Simulation summary

1. BeBr₂ (space group P3₁21): PBE (remark: without LO-TO splitting) highest zone-center phonon frequency 519 cm-1; vs observed: BeBr2 (Ibam): highest zone-centre phonon 585 cm⁻¹ (powder, Raman spectroscopy)
2. ScSi2NbO8 (space group I-4m2), +3.6% biaxial strain in the (001) plane: PBE strain normal to the (001) plane -1.968 %
3. ScNbPTe₂ (space group R3m): optB88-vdW volume 24.0 Å³/atom
4. Li₄Nb₃Mn₃Te₂O₁₆ (space group Cm): r2SCAN (remark: not the ground state) shortest distance from Mn to its first shell of neighbours 2.066 Å, longest distance from Mn to its first shell of neighbours 2.307 Å
5. Zr₃Mo₂CrN₆ (space group P3m1): PBEsol (remark: not the ground state) formation energy -0.98 eV/atom
6. La₂Y₂Lu₂O₉ (space group P3m1), uniaxial strain ∥ [0001]: -1.2%: r2SCAN (remark: doubtful) mean electron effective mass 1.99 m_e
7. PdNiCu2Sn4 (space group P-3m1): PBE density of states within about 0.2 eV of the Fermi level 0.372 states/eV per atom
8. rock-salt NaCl: r2SCAN volume 21.8 Å³/atom; vs observed: volume 22.43 Å³/atom (298 K, diffraction)